DFT results

We ran DFT-PBEsol on MoW2Si6 in C222, #21 (at 8 GPa) and found that its calculated band-gap energy is 0.00 eV.
When δ′-niobium nitride is calculated with DFT-PBE, the enthalpy of formation is -1.21 eV/atom. In experiments on NbN (phase not stated), the formation enthalpy is -56.2 kcal/mol (298 K).
We ran DFT-PBE on In2CTe in R3m, #160 and found that its lattice constant a is 4.000 Å, its cell length c is 22.04 Å, its mass density is 6.023 g/cm3, its average nearest-neighbor distance is 2.388 Å, its shortest Te–neighbor distance in the first coordination shell is 2.825 Å and its longest Te–X distance (X = first-shell neighbor) is 3.177 Å.
When SnCdSTe in R3m, #160 is calculated with DFT-PBE, the cell volume per atom is 26.8 Å³/atom.
We ran GFN1-xTB (tight binding) on Bi3Te2Se in P3m1, #156 and found that its compression modulus is 63 GPa.
We ran DFT-PBE on VTi2HfO8 in Cm, #8 and found that its lattice constant a is 12.44 Å, its lattice parameter b is 3.838 Å, its cell length c is 6.665 Å, its mass density is 4.940 g/cm3, its average nearest-neighbor distance is 1.878 Å and its β (conventional cell) is 106.8 deg.
When silver arsenide in P63cm, #185 is calculated with PET-OMAD-S (machine-learned potential), the cell volume per atom is 17.7 Å³/atom.
We ran DFT-r2SCAN on B20 nickel monosilicide and found that its compression modulus is 204 GPa. Experimentally, NiSi (P213) has a bulk modulus of 161 GPa (powder, diamond anvil cell XRD at room temperature).
We ran DFT-PBEsol on Ga2YN3 in Immm, #71 and found that its calculated band-gap energy is 0.72 eV.
When copper indium diselenide in P-4m2, #115 (+1% biaxial strain in the (001) plane) is calculated with PET-OMat-S (machine-learned potential), the softest optical mode frequency at q = 0 (negative if unstable) is 50.36 1/cm.
We ran rigid-ion Morse (force field) on Ba2SrZr3O9 in Pmm2 (remark: doubtful) and found that its arithmetic mean of the Voigt and Reuss shear moduli is 102.5 GPa, its Hill Young's modulus EH is 258.5 GPa, its Poisson's ratio (Hill) is 0.262, its longitudinal sound velocity vl (polycrystalline) is 7.336 km/s, its polycrystalline transverse sound velocity is 4.169 km/s and its elastic Debye temperature θD is 563.9 K.
We ran SevenNet-0 (machine-learned potential) on Rb2IBr in P4/mmm, #123 and found that its arithmetic mean of the Voigt and Reuss shear moduli is 5.47 GPa, its Hill Young's modulus EH is 14.34 GPa, its C11 is 27.25 GPa, its C12 is 5.36 GPa, its C13 is 5.55 GPa and its C33 is 26.33 GPa.
When Mg4PTe2Br in Pmm2, #25 is calculated with DFT-PBE, the hole effective mass (harmonic mean over directions) is 0.700 m_0.
When Ge2Sb2S5 in Cm (+1.6% uniaxial strain along [001], other dimensions held) is calculated with DFT-r2SCAN (remark: doubtful: the cells may differ in a second way, such as a distortion that only some of them made, so their differences needn't come from the stated change), the average nearest-neighbor distance is 2.459 Å, the shortest Ge–neighbor distance in the first coordination shell is 2.354 Å and the longest Ge–X distance (X = first-shell neighbor) is 3.309 Å.
When rocksalt scandium bismuthide is calculated with DFT-PBEsol, the lattice constant a is 5.941 Å, the mass density is 8.044 g/cm3 and the average nearest-neighbor distance is 2.970 Å. Experimentally, it has a = 5.95 Å (NaCl type).
When In2Ni4MnSc in R-3m, #166 (+0.75% biaxial strain in the (0001) plane) is calculated with DFT-PBE, the lattice constant a is 4.399 Å, the cell length c is 21.30 Å, the mass density is 7.875 g/cm3, the average nearest-neighbor distance is 2.608 Å, the shortest Ni–neighbor distance in the first coordination shell is 2.578 Å and the longest Ni–X distance (X = first-shell neighbor) is 3.199 Å.